Simulation summary

crystal & symmetry & system & measured & theory & remark & formation energy [eV per atom] \\
\hline
CoNi2Cu & P4/mmm & - & - & PBEsol & - & 0.01 \\
Mg₄SnTe₂Se₃ & Cm & - & - & PBEsol & - & -0.84 \\
Cr₂₃C₆ & Fm-3m & - & formation enthalpy = -289.9 kJ/mol (298 K, adiabatic oxygen combustion calorimetry) & TPSS & doubtful: it includes the strain energy of another functional's geometry & -0.10 \\
Ti₂PtGe₂ & P4/mbm & - & - & BLYP & doubtful: it includes the strain energy of another functional's geometry & -0.48 \\
Rb2SrZn2Se3S & Cm & - & - & MACE-MPA-0 (machine-learned potential) & - & -1.20 \\
ordered Sn₀.₇₅Si₀.₂₅O₂ & P-4m2 & - & - & MACE-MPA-0 (machine-learned potential) & - & -1.73 \\
AsSe2 & C2/m & - & - & r²SCAN+D3(BJ) & - & -0.07 \\
ordered Cd₀.₅Hg₀.₅O & R-3m & - & - & SOGGA & - & -0.70 \\
ordered Sn₀.₁₂₅Ge₀.₇₅Si₀.₁₂₅ & I-4 & - & - & PBEsol & - & 0.03 \\
ordered Zr₀.₆Ti₀.₄S₂ & C2/m & nanosheet, 1 layer & - & r²SCAN+D3(BJ) & - & -1.66 \\
Pb2FeNbO6 & Fm-3m & - & - & r2SCAN & - & -1.98 \\
Sc₃Pd₂Al₃Si & P-62m & - & - & PBEsol & - & -0.76 \\